Calculated properties

| crystal | space group | functional | mean atomic volume [Å³ per atom] | experiment |
|---|---|---|---|---|
| Sc2Pt3Ge | P63/mmc, no. 194 | r²SCAN | 17 | - |
| isoferroplatinum (FePt3) | - | GGA-PBE | 15 | volume = 14.42 Å³/atom (diffraction) |